Calculated properties

At the GGA-PBEsol level, Ba2BiVN4 (space group P4mm) (pressurized to 8 GPa) shows a density of states N(E) averaged over approximately EF ± 0.2 eV of 0.200 states/eV per atom.
At the LDA level, Zr4Cd (space group C2/m) (remark: doubtful: it includes the strain energy of another functional's geometry) shows a formation energy per atom of 0.0 eV/atom.
At the r²SCAN level, Y6O3N2 (space group C2/m) (in the Sc6O3N2 lattice) shows a density of states N(E) averaged over approximately EF ± 0.4 eV of 0.278 states/eV per atom.
According to HSE, zinc-blende magnesium selenide (space group F-43m) (under biaxial strain of +3% in the (001) plane, other dimensions fixed) has an energy at which optical absorption first reaches 10 per micrometre of 4.534 eV, a reflectivity R(λ = 589 nm) of 13.15 %, a n(589 nm) of 2.138, an extinction coefficient at 589 nm of 0.000, a n(193 nm) of 2.583 and an extinction coefficient at 193 nm of 1.931. In the lab, unstrained MgSe (rock salt, Fm-3m) shows a refractive index of 2.44 (at 589 nm).
At the HSE06+D3(BJ) level, Sn4TeS7 (space group P3m1) shows a CBM effective mass of 0.43 mₑ.
At the vdW-DF level, Hf2ZrSnS8 (space group P2) shows a calculated band-gap energy of 0.3 eV.
According to SCAN0, GaInO3 (space group P2/m) has a calculated lowest direct bandgap of 3.286 eV. Experiment gives GaInO3 (β-Ga2O3 type, C2/m) a band gap of 3.3 eV (approximate).
According to rVV10, C18H4I4N4S4 (space group P-1) (remark: doubtful) has a CBM effective mass of 1.44 mₑ.
At the PET-OMat-S (machine-learned potential) level, Pt3Cu7 (space group Cm) shows an atomic volume of 13 A^3/atom.
At the r²SCAN level, CdCu2O3 (space group Cmmm) shows a formation energy per atom of -0.8 eV/atom.
At the rMS-RPBEl level, Ti3Co4Ag (space group R-3m) (in the Ti3Co4Cu lattice) shows a calculated band-gap energy of 0.0 eV.
At the r²SCAN level, Sn2Cd2Se3Te (space group C2/m) shows a formation energy per atom of -0.5 eV/atom.
At the AM05 level, Ca2TiSe4 (space group Cmmm) shows a calculated band-gap energy of 0.4 eV.
At the r²SCAN level, SrFeSn3 (space group I4mm) shows a formation energy per atom of -0.2 eV/atom.
At the r²SCAN level, Ge7Si6C3 (space group R3m) (pressurized to 6 GPa) shows an atomic volume of 17 A^3/atom.
According to HSE, Gd2S3-type yttrium sesquioxide (uniaxial strain ε = -2% along [010]) has a calculated lowest direct bandgap of 4.307 eV, an E_strained − E_unstrained of 5.290 meV/atom and a tension-positive uniaxial stress of -6.510 GPa. In the lab, unstrained Y2O3 (Ia-3) shows a band gap of 5.6 eV (approximate value).
At the HSE level, Fe2Pd3Ni3 (space group Pmmm) shows a calculated band-gap energy of 0.0 eV.
At the EV93 level, K2BaMnV2O8 (space group P-3m1) (-1% biaxial strain parallel to (11-20)) (remark: doubtful) shows a hole effective mass (harmonic mean over directions) of 8.990 mₑ.
According to PBEsol+D3(BJ), LiTlO (space group Pmmn) has a calculated band-gap energy of 0.7 eV.
At the r²SCAN level, InAlAsSb (space group P4/mmm) (in the InGaAsSb lattice) shows a density of states N(E) averaged over approximately EF ± 0.2 eV of 0.568 states/eV per atom and a mean Fermi velocity ⟨vF⟩ of 6.867 10⁵ m/s.
At the r2SCAN+rVV10 level, HfTiS4 (space group P-3m1) shows an atomic volume of 21 A^3/atom.
At the GGA-PBEsol level, ScNb4Fe5 (space group P4/mmm) (uniaxial strain ε = +2.4% along [100]) shows a unit cell dimension c of 15.14 Å, a mass density of 8.208 g cm⁻³, a ⟨dNN⟩ of 2.613 Å, a smallest first-neighbour distance of niobium of 2.565 Å, a largest Nb–ligand distance in the first coordination shell of 2.635 Å and an avg. transverse strain εT of -0.779 %.
At the r²SCAN level, YAgSi (space group P63/mmc) shows an atomic volume of 21 A^3/atom.
At the r²SCAN level, Ca3SiO (space group Imma) (uniaxial strain ε = -1% along [010]) shows a calculated lowest direct bandgap of 0.242 eV. When unstrained Ca3SiO (Imma) is measured, the band gap is 0.87 eV (powder, diffuse reflectance).
At the PBEsol+DMFT level, SnZrTiSe6 (space group Cm) shows a calculated band-gap energy of 0.2 eV.
At the r²SCAN level, CaLu2TiP4 (space group P2/m) shows an atomic volume of 20 A^3/atom.
At the r²SCAN level, MgCu2SiSe4 (space group Pmn2_1) (+1.5% biaxial strain parallel to (010)) shows a hole effective mass (harmonic mean over directions) of 0.514 mₑ, an E_strained − E_unstrained of 3.219 meV/atom and a ⟨σ∥⟩ (tension positive) of 1.644 GPa.
According to r²SCAN, TiTa3SSe7 (space group Pm) (remark: doubtful: it includes the strain energy of another functional's geometry) has a formation energy per atom of -1.0 eV/atom.
At the HSE level, strontium thioindate (space group I422) shows a mass density of 4.010 g cm⁻³, a ⟨dNN⟩ of 2.582 Å, a lattice constant a of 7.548 Å, a unit cell dimension c of 6.478 Å and a mean bond length between the In site and its 4 nearest neighbours of 2.475 Å.
According to vdW-DF3-opt2, CaZn (space group Cmcm) (remark: doubtful: it includes the strain energy of another functional's geometry) has a formation energy per atom of -0.3 eV/atom.
According to mBEEF, SrY2H8 (space group P4/mmm) has a formation energy per atom of -0.5 eV/atom.
According to HSE06+D3(BJ), V2Pt2Se7Te (space group P3m1) (NSP calculation) has a density of states N(E) averaged over approximately EF ± 0.4 eV of 0.345 states/eV per atom.